* Ba2RuTaO6 in P4/mmm, tetragonal, ε_biax = +2.4% in the (001) plane: LDA density of states within about 0.2 eV of the Fermi level 0.347 states/eV per atom, spin polarisation near the Fermi level -25.41 %, largest spin moment on one atom 0.770 μB
* delta-niobium nitride: PBE density of states within about 0.2 eV of the Fermi level 0.497 states/eV per atom, shear modulus (Hill average) 128.2 GPa, Young's modulus (Hill average) 338.3 GPa, elastic constant C11 658.0 GPa, elastic constant C12 139.1 GPa, elastic constant C44 76.58 GPa [experiment: shear modulus 165 GPa (Voigt average of elastic constants measured by neutron scattering), Young's modulus 360 GPa (cubic, 298 K), C11 608 GPa (295 K, neutron scattering), C12 134 GPa (295 K, neutron scattering), C44 117 GPa (295 K, neutron scattering)]
* Mo in Fm-3m: AM05 density of states within about 0.2 eV of the Fermi level 1.237 states/eV per atom, mean Fermi velocity 5.636 10⁵ m/s
* Cu2AlSe2 in I4/mmm: PW91 density of states within about 0.2 eV of the Fermi level 0.437 states/eV per atom
* Ti2PtCu in P4/mmm, tetragonal: LDA (VWN) density of states within about 0.2 eV of the Fermi level 1.277 states/eV per atom
* CuZn3O4 in C2/m, monoclinic: PBE density of states within about 0.2 eV of the Fermi level 0.072 states/eV per atom, spin polarisation near the Fermi level -2.07 %, largest spin moment on one atom 0.557 μB
* WTi4C5 in R-3m, rhombohedral, ε_biax = +3% in the (10-10) plane: r2SCAN+rVV10 density of states within about 0.2 eV of the Fermi level 0.214 states/eV per atom, energy relative to the unstrained cell 33.93 meV/atom, mean in-plane stress, positive in tension 17.20 GPa
* BaFe2P2Br2 in C2/m: PBEsol+U (remark: doubtful) density of states within about 0.2 eV of the Fermi level 0.431 states/eV per atom, spin polarisation near the Fermi level 27.46 %